Computed values

We ran GFN1-xTB (tight binding) on GeSi₇ [R-3m, No. 166] (biaxial ε∥ = +0.8%, (0001) plane) and found that its DOS within ~0.2 eV of EF is 0.707 states/eV per atom, its strain energy is 1.756 meV/atom and its average in-plane stress (tensile positive) is 1.502 GPa. We ran optPBE-vdW on Cu₂InBi [P4mm, No. 99] (with the lattice vectors of Ni₂InBi) and found that its DOS within ~0.2 eV of EF is 0.350 states/eV per atom and its Fermi-surface average of vF is 9.481 10⁵ m/s. When La2Pd4Al3Si [P-4m2] (+2.4% biaxial strain in the (100) plane, other dimensions held) is calculated with optB86b-vdW (remark: doubtful), the DOS within ~0.2 eV of EF is 0.632 states/eV per atom. When VIr4Pd3 [I4/mmm] is calculated with HSE06, the DOS within ~0.2 eV of EF is 0.607 states/eV per atom, the G_Hill is 144.3 GPa, the polycrystalline Young's modulus (Hill) is 370.8 GPa, the elastic stiffness constant C11 is 450.6 GPa, the elastic stiffness constant C12 is 216.2 GPa and the elastic stiffness constant C13 is 209.2 GPa. We ran WC on AgZn₅ [P4/mmm, No. 123] and found that its DOS within ~0.2 eV of EF is 0.273 states/eV per atom. As measured, UIrAl (P-62m) has an ordered moment of 0.93 μB (for U, neutron diffraction). We ran N12 on UIrAl [P-62m, No. 189] and found that its DOS within ~0.2 eV of EF is 1.567 states/eV per atom, its spin polarisation of the electronic states near the Fermi level is 50.16 % and its max. atomic spin moment ms is 1.754 μ_B. We ran r2SCAN-L on alpha-Ti [P6₃/mmc, No. 194] and found that its DOS within ~0.2 eV of EF is 1.050 states/eV per atom and its Fermi-surface average of vF is 2.703 10⁵ m/s. We ran HSE06 on Pt₄CuAl₅ [P4/mmm, No. 123] and found that its DOS within ~0.2 eV of EF is 0.190 states/eV per atom. When Zr₃Se₂ [I4/mmm, No. 139] is calculated with r2SCAN+D3(BJ)-ATM, the DOS within ~0.2 eV of EF is 0.314 states/eV per atom. When Ca₂HfBiO₆ [R3, No. 146] (ε = +3% along [1-100], all other strain components zero) is calculated with r2SCAN, the DOS within ~0.2 eV of EF is 0.373 states/eV per atom, the strain energy is 8.809 meV/atom and the axial stress under uniaxial loading (tensile positive) is 6.928 GPa. We ran PBEsol on Ta4SnC2S [P-6m2] and found that its DOS within ~0.2 eV of EF is 0.377 states/eV per atom. We ran r2SCAN on CrSi [P2₁/c, No. 14] (-2% axial strain in the [100] direction) and found that its DOS within ~0.2 eV of EF is 0.583 states/eV per atom, its strain energy is 5.614 meV/atom and its axial stress under uniaxial loading (tensile positive) is -7.884 GPa. We ran r2SCAN+D3(BJ) on Hf₂ZrSe₄Te₂ [P-3m1, No. 164] and found that its DOS within ~0.2 eV of EF is 0.113 states/eV per atom. We ran r2SCAN on Fe₄Ti₃Si [Im-3m, No. 229] and found that its DOS within ~0.2 eV of EF is 0.102 states/eV per atom. We ran r2SCAN on Au₃Mg [I4/mmm, No. 139] and found that its DOS within ~0.2 eV of EF is 0.279 states/eV per atom, its Fermi-surface average of vF is 12.33 10⁵ m/s, its G_Hill is 30.72 GPa, its polycrystalline Young's modulus (Hill) is 85.24 GPa, its elastic stiffness constant C11 is 152.4 GPa and its elastic stiffness constant C12 is 104.8 GPa. We ran LAK on RhPdNi₂Ge₂ [P4mm, No. 99] (-0.75% axial strain in the [100] direction) and found that its DOS within ~0.2 eV of EF is 0.377 states/eV per atom.